[PBE] orthorhombic BaCl2(010) surface, thickness t = 7.1 Å: theoretical smallest direct gap = 5.222 eV
[HSEsol] PbF2(001) surface (P212121, orthorhombic), thickness t = 12.1 Å: theoretical smallest direct gap = 5.601 eV; vs experiment: bulk PbF2 (CaF2 type, Fm-3m): band gap 5.0 eV (approximate)
[HSE06+D3(BJ)] ordered AlP0.6Sb0.4 (I-4m2, tetragonal): theoretical smallest direct gap = 1.605 eV
[PBEsol] marcasite FeTe2 (Pnnm, orthorhombic) (remark: doubtful: the gap is so narrow that the bands may be crossed or inverted): theoretical smallest direct gap = 0.604 eV
[HSEsol] Al6C3SeS2(10-10) surface (P31m, trigonal), thickness t = 5.2 Å: theoretical smallest direct gap = 1.559 eV
[HSE06] antifluorite Li2S: theoretical smallest direct gap = 5.318 eV
[LDA] ZnGeN2(11-20) surface (R3m, rhombohedral), thickness t = 8.0 Å: theoretical smallest direct gap = 0.461 eV; vs experiment: bulk ZnGeN2 (Pna21): band gap 3.2 eV (powder, diffuse reflectance at room temperature)
[HSE06@PBE] InNaSeTe(100) surface (C2/m, monoclinic), thickness t = 12.0 Å: theoretical smallest direct gap = 2.406 eV
[HSE06@PBE] AlN, (0001) film, about 15 Å thick: theoretical smallest direct gap = 4.408 eV
[HSE06@PBE] ordered CdS0.5Se0.5(100) surface (Pmn21, orthorhombic), thickness t = 6.3 Å: theoretical smallest direct gap = 2.807 eV
[RPBE+D3] LiZnN (F-43m), (110) surface, 8.7 Å film: theoretical smallest direct gap = 0.558 eV; vs experiment: bulk LiZnN (F-43m): band gap 1.91 eV (at an unstated temperature)
[HSE06@PBE] ordered W0.5Mo0.5SSe (Cm, monoclinic), 2D slab, layer count 1: theoretical smallest direct gap = 2.296 eV; vs experiment: W0.5Mo0.5SSe (alloy, P63/mmc): optical gap 1.74 eV (nanostructure, UV-Vis absorbance)
[PBE] AlAs(110) surface, thickness t = 6.1 Å: theoretical smallest direct gap = 0.597 eV; vs experiment: bulk AlAs (F-43m): smallest direct gap 3.1 eV
[HSE06] B8 MgTe: theoretical smallest direct gap = 2.608 eV; vs experiment: MgTe (F-43m): band gap 3.6 eV
[PBEsol] ordered Al0.2Sc0.8N(100) surface (I4/m, tetragonal), thickness t = 10.4 Å: theoretical smallest direct gap = 0.733 eV
[HSE06@PBE] chalcopyrite MgSiN2(110) surface, thickness t = 4.9 Å: theoretical smallest direct gap = 3.418 eV; vs experiment: MgSiN2 (Pna21): smallest direct gap 6.35 eV (film, optical transmittance)
[HSE06@PBE] ordered LiGa0.5Al0.5O2(010) surface (C2/m, monoclinic), thickness t = 4.3 Å: theoretical smallest direct gap = 3.568 eV
[HSE06@PBE] LuNaS2(11-20) surface (R-3m, rhombohedral), thickness t = 7.7 Å: theoretical smallest direct gap = 3.670 eV
[PBE0@PBE] Ag3PS4 (Pmn21), (100) surface, 15.1 Å film: theoretical smallest direct gap = 3.455 eV; vs experiment: bulk Ag3PS4 (Pmn21): band gap 2.43 eV (powder, diffuse reflectance)
[PBE+rVV10L] ordered W0.5Mo0.5S1.5Se0.5 (Cm, monoclinic): theoretical smallest direct gap = 1.500 eV
[HSEsol] Si(111) surface, hydrogen-terminated film, 15.7 Å thick: theoretical smallest direct gap = 2.382 eV; vs experiment: bulk Si (diamond, Fd-3m): smallest direct gap 3.4 eV (approximate)
[PBE] K2SiF6, slab cut parallel to the (110) plane, thickness ~12 Å, H replacing the outermost F atoms: theoretical smallest direct gap = 4.739 eV
[LDA] Pb3SnO4 (Pmm2), sheet, 1 layer: theoretical smallest direct gap = 2.538 eV
[HSE06@PBE] PbSiCTe (R3m, rhombohedral), 2D slab, layer count 1: theoretical smallest direct gap = 1.356 eV